Calculated properties

Q: What does r2SCAN+rVV10 give for BiSbCl2 (#12)?
A: The theoretical electronic band gap is 0.70 eV.

Q: What does DFT (r2SCAN) give for Ta6Cu4Ga3 (P212121)?
A: The theoretical electronic band gap is 0.00 eV.

Task: estimate the r2SCAN+rVV10 result for Ag3I2Cl (#44).
Answer: theoretical electronic band gap 1.66 eV

Task: estimate the hybrid DFT (HSE06) result for BiMnSe2I (#12).
Answer: theoretical electronic band gap 2.09 eV

Task: estimate the hybrid DFT (HSE06) result for RbSbF6 (R-3).
Answer: theoretical electronic band gap 7.75 eV

Q: What does DD-r2SCANH with spin-orbit coupling give for the sodium indium selenide NaInSe2 (#166)?
A: The theoretical electronic band gap is 2.22 eV.

When V2O5 (Pmmn) is measured, the optical gap is 2.3 eV (orthorhombic layered (Pmmn), single crystal, 300 K, transmission EELS).
Task: estimate the DD-r2SCANH result for α-divanadium pentoxide (#59).
Answer: theoretical electronic band gap 3.73 eV

Q: What does hybrid DFT (HSE06) give for BiGeSbO6 (P312)?
A: The theoretical electronic band gap is 3.74 eV.

Task: estimate the hybrid DFT (HSE06) result for the gold scandium sulfide AuScS2 (#166).
Answer: theoretical electronic band gap 2.07 eV

Q: What does DFT (r2SCAN) give for intermetallic V3Re6Be2Al (#71)?
A: The theoretical electronic band gap is 0.00 eV.

Q: What does r2SCAN+rVV10 give for Sr4SiAs4 (#215) (spin-restricted)?
A: The theoretical electronic band gap is 0.21 eV.

Q: What does r2SCAN+rVV10 give for the cesium potassium arsenide Cs2KAs (#194)?
A: The theoretical electronic band gap is 0.38 eV.

Q: What does hybrid DFT (HSE06) give for Zn2PO4 (P-1)?
A: The theoretical electronic band gap is 3.43 eV.

Q: What does DFT (r2SCAN) give for the sodium gold nitride Na3AuN4 (#123)?
A: The theoretical electronic band gap is 0.00 eV.

Task: estimate the hybrid DFT (HSE06) result for Na2SbAsSe4 (P-1).
Answer: theoretical electronic band gap 1.39 eV

Q: What does DFT (r2SCAN) give for the zirconium rhenium hydride ZrReH6 (#160)?
A: The theoretical electronic band gap is 0.00 eV.

Task: estimate the hybrid DFT (HSE06) result for pyrochlore Y2Ti2O7 (Fd-3m).
Answer: theoretical electronic band gap 4.50 eV

Q: What does hybrid DFT (HSE06) give for the scandium indium chloride ScIn3Cl6 (#14)?
A: The theoretical electronic band gap is 3.25 eV.

Q: What does hybrid DFT (HSE06) give for the cesium bismuth tantalum oxide CsBiTa2O7 (#26)?
A: The theoretical electronic band gap is 4.66 eV.

Task: estimate the DFT (r2SCAN) result for intermetallic La3Ir4Ga4 (#217).
Answer: theoretical electronic band gap 0.00 eV

Task: estimate the hybrid DFT (HSE06) result for tetragonal YOCl (P4/nmm).
Answer: theoretical electronic band gap 6.58 eV

Q: What does DFT (r2SCAN) give for Nb5B3C (Cmcm)?
A: The theoretical electronic band gap is 0.00 eV.

Q: What does hybrid DFT (HSE06) give for Pb2Ta2O7 (lead pyrotantalate) (#36)?
A: The theoretical electronic band gap is 4.12 eV.

Task: estimate the G0W0 with spin-orbit coupling result for the cesium lithium oxide CsLiO (#64).
Answer: theoretical electronic band gap 4.34 eV

Task: estimate the hybrid DFT (HSE06) result for RuP6S2 (#12).
Answer: theoretical electronic band gap 0.07 eV

Task: estimate the r2SCAN+rVV10 result for the lithium copper arsenide Li2CuAs (#194).
Answer: theoretical electronic band gap 0.00 eV

Task: estimate the DD-r2SCANH with spin-orbit coupling result for LiAsP2O7 (#1).
Answer: theoretical electronic band gap 7.59 eV

Q: What does hybrid DFT (HSE06) give for α-zinc(II) chloride?
A: The theoretical electronic band gap is 5.49 eV.

Q: What does r2SCAN+rVV10 give for the sodium silver telluride NaAgTe (#62)?
A: The theoretical electronic band gap is 0.92 eV.

Task: estimate the DFT (r2SCAN) result for the lanthanum rhodium germanide LaRhGe (#62).
Answer: theoretical electronic band gap 0.00 eV

Q: What does hybrid DFT (HSE06) give for CsSeCN (P4mm)?
A: The theoretical electronic band gap is 4.20 eV.

Q: What does r2SCANh give for Li4Ni3FeO8 (P-1)?
A: The theoretical electronic band gap is 1.52 eV.